Within DFT-PBEsol, HfSnO4 (R-3m) (at p = 2.5 GPa) is found to have a volumetric strain of -1.032 %.
Within DFT (LDA), Janus SnSSe is found to have an E_form of -0.42 eV/atom.
Within rev-vdW-DF2, PtPdSi2 (P2_1/m) is found to have a mean density of states in a window of roughly ±0.2 eV centred on EF of 0.234 states/eV per atom.
Within DFT (LDA), ZrTiO4 (Cmmm) is found to have an atomic volume of 11.3 Å3/atom.
TaAl (R-3m) was studied in LAK (remark: doubtful: it includes the strain energy of another functional's geometry), where its E_form equals -0.11 eV/atom. When TaAl (phase not stated) is measured, the formation enthalpy is -19.2 kcal/mol (298 K).
Within DFT (LDA), Mn2FePd3 (Cmmm) (applied [100]–[001] shear of +1.8%) is found to have a total magnetic moment per atom of 1.77 μB per atom.
Hf2ZrTiS8 (P2/m) (+3% uniaxial strain parallel to [010]) was studied in PBE+D3(BJ) (remark: without LO-TO splitting), where its highest phonon wavenumber at q = 0 (without LO–TO splitting) equals 335 cm-1.
wurtzite CdTe was studied in HSE06@PBE, where its computed smallest direct gap equals 1.327 eV. In experiments on CdTe (P63mc), the band gap is 1.47 eV (film, UV-Vis absorption).